Crystal & Space group & System & Method & Result & observed \\
\hline
thallium calcium vanadium oxide (TlCaVO4) & Pnma, No. 62 & - & DFT-r2SCAN & flatness of the Wulff polyhedron 1.34 & - \\
BiIn2O3F3 & Pnma, No. 62 & hydrogen at an interstitial site & the study of a defect in DD-RSH-CAM (on r2SCAN+rVV10's structures) & E_C − E_D of interstitial hydrogen (DD-RSH-CAM) 1.06 eV; defect acceptor ionization energy E_A − E_V from DD-RSH-CAM 4.63 eV; min(E_T − E_V, E_C − E_T) for the deepest defect level in DD-RSH-CAM 1.06 eV & - \\
tetragonal Fe2B & I4/mcm, No. 140 & copper dissolved at low concentration & DFT-r2SCAN & Cu solution energy E_sol 0.69 eV; solution energy of Cu referenced to its chemical potential at saturation 0.69 eV; change in crystal volume on incorporating a single copper impurity 0.1 Å³; heat of solution at saturation minus that from the element 0.00 eV & - \\
MoRuSi & Pnma & - & DFT-r2SCAN & V/N 13.9 Å³/atom & - \\
pyroxene CaNiGe2O6 & - & - & r2SCAN+U & largest site-resolved magnetic moment 1.72 Bohr magnetons; magnetization 0.00 T; min(E_non-FM) − E_FM -3 meV per magnetic atom & ordered moment = 2.09 μB (for Ni, 1.4 K, neutron powder diffraction) \\
Pt-Zn-Al compound Pt2ZnAl & I4/mmm, No. 139 & (111) slab & r2SCAN+rVV10 & electron work function 4.69 eV & - \\
KBa2BiI2 & R-3m & - & r2SCAN+rVV10 & theoretical band gap 1.40 eV & - \\
zirconium indium nitride (Zr36In18N19) & P3m1, No. 156 & - & DFT-r2SCAN & V/N 17.3 Å³/atom & - \\
Ba3Hf2O7 & I4/mmm & (001) surface & the study of adsorption in HSE06 (starting from r2SCAN's structures) & E_ads(F) from HSE06 0.93 eV & - \\
MgAl2SiP4 & I-42m, No. 121 & - & DFT-r2SCAN & formation energy -0.63 eV atom⁻¹ & - \\
iridium germanide (IrGe2) & Fm-3m, No. 225 & - & DFT-r2SCAN & mean E_vac for a set of vacancies 1.41 eV & - \\
CsTa6Si6N15 & P-62m, No. 189 & - & DFT-r2SCAN & V/N 12.6 Å³/atom & - \\